Crystal; Space group; Case; Functional; Remark; Result; experimental value
ZrPtZn2 (3 1 1); Fm-3m; -; r2SCAN meta-GGA; -; work function 4.13 eV; -
Na2PtO2; Immm; -; r2SCAN meta-GGA; -; "shear modulus 31 GPa; Young's modulus 83 GPa"; -
K2SnO2; P2_12_12_1; -; r2SCAN meta-GGA; -; volume 21.8 Å³/atom; -
BaSiAs2; C2/c; -; r2SCAN meta-GGA; -; calculated band gap 0.63 eV; -
NiCuZn; P4mm; -; r2SCAN meta-GGA; -; formation energy -0.13 eV/atom; -
Mg10Os4SiH24; I4/m; -; r2SCAN meta-GGA; -; formation energy -0.38 eV/atom; -
Y2O2(SO4) (yttrium oxysulfate); I-42m; -; r2SCAN meta-GGA; -; volume 12.7 Å³/atom; -
ScAu4 (1 2 1); I4/m; -; r²SCAN+rVV10; -; work function 4.74 eV; -
Na2BiF5; Amm2; -; r2SCAN meta-GGA; -; formation energy -2.78 eV/atom; -
LuPt (1 1 0); Pm-3m; -; r²SCAN+rVV10; -; surface energy 1.47 J/m2; -
LiBiMgCl6; R3; -; r²SCAN with spin-orbit coupling; -; "spin splitting at the valence edge in r2SCAN 5 meV; spin splitting at the conduction edge in r2SCAN 0.000 meV; Rashba coefficient of the conduction edge in r2SCAN 0.03 eV Å; valley splitting of the valence edge in r2SCAN 5 meV"; -
Ti4Ge2N3; P6_3/mmc; -; r2SCAN meta-GGA; -; "density 5.86 g/cm³; cohesive energy 5.93 eV/atom; states at Fermi level 0.446 per eV per atom"; -
Au(100)|ZnO|NiO|MgO at +0.6% strain; -; -; VASP (PBE+U); -; "work function 3.70 eV; ordering energy 54.4 meV; work of separation 0.281 J/m²"; -
InAs incorporating 47% GaAs and 10^20.11 zinc atoms per cm³, grown at 900 °C with anion share 0.65 under a hydrogen pressure of 10^−1 bar and subsequently heat-treated at 400 °C; -; -; HSE (33% exact exchange) with PBEsol spin-orbit shift; -; acceptor level 0.0198 eV; -
Cs2F; P-3m1; -; vdW-DF3-opt2; -; formation energy -1.79 eV/atom; -
LaY2Pt; Pnma; hydrogen at an interstitial site (H_{i}); r2SCAN meta-GGA; -; "binding energy of one added H atom 0.95 eV; volume that one added H atom takes up 2.7 Å³; change of the cell's net moment with one H atom added -1.91 μB"; -
BiTe3; C2; -; r²SCAN+rVV10; -; "density 7.24 g/cm³; energy above competing phases 38 meV/atom; cohesive energy 2.62 eV/atom"; -
tetragonal dysprosium niobate; -; -; HSE06 hybrid DFT; 4f levels left out; calculated least direct gap 5.63 eV; DyNbO4 (monoclinic fergusonite, C2/c): band gap = 4.9 eV (powder, 300 K, diffuse reflectance)
Ba2CaH6; P-3m1; -; r2SCAN meta-GGA; -; formation energy -0.60 eV/atom; -
GeNbS; P4/nmm; -; r²SCAN+rVV10; -; volume 16.2 Å³/atom; -
CoPt4CuAl2; Amm2; -; DFT (PBEsol); -; net magnetic moment 0.23 μB/atom; -
CsPt2Si; R-3m; -; DFT (PBE); -; "density 8.65 g/cm³; energy above competing phases 146 meV/atom; cohesive energy 4.48 eV/atom; states at Fermi level 0.42 per eV per atom"; -
LaAuO2; R-3m; -; r²SCAN+rVV10; -; "density 7.97 g/cm³; energy above competing phases 105 meV/atom; cohesive energy 5.80 eV/atom"; -
CuZn3Te4; P-43m; -; DFT (PBE); -; "density 5.62 g/cm³; energy above competing phases 35 meV/atom; cohesive energy 2.40 eV/atom; states at Fermi level 0.45 per eV per atom"; -